Simulation summary

crystal & symmetry & case & functional & result & lab value \\
\hline
hexagonal Sb₂Te & - & (0001) plane strained biaxially by +3%, remaining dimensions unchanged & BEEF-vdW & N(E) within ~0.2 eV of E_F 0.054 states/eV per atom; E_strain 15.54 meV per atom; average in-plane stress (tensile positive) 2.304 GPa & - \\
Zn3S2Se & Pmn21 & - & LAK & calculated direct band gap 2.631 eV & - \\
AlBN₂ & Pm & (100) biaxial strain, ε = +1.2% & r2SCAN+rVV10 & E_strain 2.344 meV per atom; average in-plane stress (tensile positive) 3.573 GPa & - \\
ScZrSi4 & F-43m & - & r2SCAN-L & formation energy -0.1 eV/atom & - \\
ZrNBr & R-3m & - & rVV10 & V/N 19 A^3/atom & ZrNBr (Pmmn): volume = 21.37 Å³/atom (diffraction) \\
Ga₂InLaPd & F222 & - & r2SCAN+D3(BJ) & N(E) within ~0.4 eV of E_F 0.435 states/eV per atom & - \\
BiNaTe₂ & R-3m & - & GAM & calculated energy gap 1.0 eV & - \\
Al₂CO (aluminium monoxycarbide) & P-4m2 & - & HSE06 & calculated energy gap 1.9 eV & - \\
SrC₂ (strontium acetylide) & P4₂/mnm & - & rVV10 & calculated energy gap 1.9 eV & - \\
Al₆Pt₄RhRu & I4/mmm & - & HSE12 & N(E) within ~0.4 eV of E_F 0.190 states/eV per atom; highest phonon frequency at q = 0 for the cell used in the calculation 388.0 cm^-1 & - \\
IrSe₄Sn & P-1 & - & LAK & N(E) within ~0.4 eV of E_F 0.582 states/eV per atom & - \\
B₂CrMn & Amm2 & - & WC & calculated energy gap 0.0 eV & - \\